Calculated properties

* C₁₀H₅Cl₂NO₂ (P-1, no. 2), at p = 1 GPa: HSE06+D3 lattice parameter along the a axis 7.353 Å, unit-cell parameter b 7.914 Å, cell parameter along the c axis 8.631 Å, crystal density 1.848 g/cm³, mean NN distance 1.237 Å, shortest H–neighbor distance in the first coordination shell 1.031 Å; vs measured: C10H5Cl2NO2 (P-1): a = 7.5, b = 8.402, c = 8.732 Å (single crystal, 173 K, single-crystal X-ray diffraction, on the paper's own axes)
* ordered Ba₀.₂₅Sr₀.₇₅AuPb (C2/m, no. 12): DFT (PBEsol) volume 27.9 A^3/atom
* hcp Ni (P63/mmc), +1.5% uniaxial strain along [0001]: PBEsol+SOC net spin moment 0.62 Bohr magnetons per atom; vs measured: unstrained Ni (Fm-3m): saturation moment per atom = 0.6 μB (bulk value)
* cobalt nitride Co₃N (P6₃22, no. 182): DFT-LDA calculated VBM–CBM gap 0.00 eV
* FeCl2F6 (R-3), at 1.5 GPa: DFT (PBEsol) net spin moment 0.22 Bohr magnetons per atom
* MgZnC (F-43m): r2SCAN meta-GGA onset energy of strong light absorption (abs. coeff. 10/μm) 2.547 eV, R(589 nm) 28.68 %, optical constant n at 589 nm 3.273, optical constant k at λ = 589 nm 0.312, optical constant n at 193 nm 2.252, optical constant k at λ = 193 nm 2.368
* bcc Cu: AM05 volume 11.3 A^3/atom; vs measured: Cu (Fm-3m): volume = 11.81 Å³/atom (diffraction)
* FrCrS2 (R-3m): r2SCAN meta-GGA bulk elastic modulus 57 GPa
* C₄H₁₀N₂O₄ (P2₁2₁2₁, no. 19), at p = 8 GPa: rVV10 calculated minimum direct energy gap 4.778 eV; vs measured: C4H10N2O4 (P212121) at ambient pressure: optical gap = 5.1 eV (single crystal, UV-vis absorbance and diffuse reflectance edge)
* Mg₄MnCd₃S₄Te₄ (Cm, no. 8), +3% axial strain in the [010] direction: TPSSh net spin moment 0.31 Bohr magnetons per atom
* Li2CuSbS4 (Pc), +2% biaxial strain in the (001) plane: r2SCAN meta-GGA onset energy of strong light absorption (abs. coeff. 10/μm) 1.663 eV, R(589 nm) 21.93 %, optical constant n at 589 nm 2.215, optical constant k at λ = 589 nm 1.007, optical constant n at 193 nm 2.226, optical constant k at λ = 193 nm 1.834
* V-Rh-Al compound V₆Rh₇Al₁₆ (I4/mmm, no. 139): DFT (PBE) ΔE_f -0.56 eV per atom
* ordered Cd₀.₂₅Hg₀.₂₅Zn₀.₅S (Ama2, no. 40): DFT-LDA (remark: doubtful: it includes the strain energy of another functional's geometry) relative energy vs. I-4 ordering 16.28 meV/atom
* lead zirconium oxide Pb₄Zr₃O₁₀ (I4/mmm, no. 139): r2SCAN meta-GGA electron effective mass m* 0.42 m0
* GaAl4N2P3 (R3m), +0.8% biaxial strain in the (10-10) plane: BEEF-vdW E_strained − E_unstrained 1.238 meV/atom, average in-plane normal stress (+ tensile, − compressive) 1.538 GPa
* SeO₂Br₂ (P4/mmm, no. 123): mBEEF density of states within about 0.2 eV of the Fermi energy 0.572 states/eV per atom